Computed values

DFT (PBEsol) gives Mn5SeTe4 (I-4m2) (FM ordering) a cell volume per atom of 29.0 Å3/atom.
HSE12s+SOC predicts that Ba2Pd6GeAs (R-3m) has a cell volume per atom of 21.8 Å3/atom.
DFT (PBEsol) predicts that Hf6CoGa2 (P-62m) (at 8 gigapascals) has a cell volume per atom of 17.5 Å3/atom.
DFT (r2SCAN) gives Na3Ag3As2 (R-3m) (uniaxial strain ∥ [1-100]: +2.4%) a cell volume per atom of 23.3 Å3/atom.
rev-vdW-DF2 predicts that Ti3PtS8 (R-3m) (at 3 GPa) has a cell volume per atom of 18.1 Å3/atom.
SG4 gives AuCu (Pm-3m) ((001) in-plane biaxial strain of +1.2%) a cell volume per atom of 14.1 Å3/atom. Measurements on unstrained AuCu (P4/mmm) find a volume of 14.39 Å³/atom (diffraction).
vdW-DF-cx predicts that CaSnS2 (P4/mmm) has a cell volume per atom of 23.8 Å3/atom.
PET-MAD-S 1.6 (machine-learned potential) gives delafossite copper(I) aluminate (R-3m) a cell volume per atom of 9.9 Å3/atom. Experimentally, it has a volume of 10.04 Å³/atom (diffraction).
DFT (r2SCAN) predicts that Ca4Mn3Zn (Pmm2) (at 4.5 GPa) has a cell volume per atom of 24.2 Å3/atom.
MACE-MPA-0 (machine-learned potential) gives MgTlO6Br (P-31m) a cell volume per atom of 13.3 Å3/atom.
SOGGA predicts that Cs2LiCrH6 (P-3m1) (FM ordering) has a cell volume per atom of 16.1 Å3/atom.
WC predicts that CaIn2 (R-3m) has a cell volume per atom of 28.6 Å3/atom.
HISS gives Ni4AgSn2Sb (I4/mmm) a cell volume per atom of 16.8 Å3/atom.
DFT-LDA predicts that CTe2 (carbon ditelluride) (Ibam) has a cell volume per atom of 28.4 Å3/atom.
GFN1-xTB (tight binding) predicts that skippenite (Bi2Se2Te) (R-3m) ((11-20) in-plane biaxial strain of +1.5%) has a cell volume per atom of 27.8 Å3/atom. Experimentally, unstrained Bi2Se2Te (R-3m) has a volume of 29.43 Å³/atom (diffraction).
rev-vdW-DF2 gives NbMo3Se6Te2 (P3m1) ((0001) in-plane biaxial strain of -1.6%) a cell volume per atom of 21.4 Å3/atom.
r²SCAN+rVV10 predicts that CrAs2Se6 (R3) ((0001) in-plane biaxial strain of +1.6%) has a cell volume per atom of 26.2 Å3/atom.
PET-OMat-S+D3(BJ) (machine-learned potential) gives O (oxygen) (P41212) a cell volume per atom of 19.8 Å3/atom.
MACE-MPA-0 (machine-learned potential) predicts that Pt3AuZn4 (P4/mmm) (uniaxial strain ∥ [100]: +0.5%) has a cell volume per atom of 15.0 Å3/atom.
r²SCAN+SOC predicts that SiN (silicon mononitride) (Pnnm) (at 8 gigapascals) has a cell volume per atom of 11.8 Å3/atom.
DFT (r2SCAN) predicts that In3Al2PSb4 (C2) (-3% biaxial strain in the (001) plane) has a cell volume per atom of 29.5 Å3/atom.
PET-OMat-S+D3(BJ) (machine-learned potential) gives beta-mercuric sulfide (uniaxial strain ∥ [111]: -1.2%) a cell volume per atom of 25.8 Å3/atom. Experimentally, unstrained HgS (F-43m) has a volume of 25.05 Å³/atom (diffraction).
r²SCAN+D3(BJ) gives SrAg2Te2 (I4/mmm) a cell volume per atom of 27.1 Å3/atom.
SevenNet-l3i5 (machine-learned potential) gives Hf3Zn5 (Pmmm) a cell volume per atom of 17.5 Å3/atom.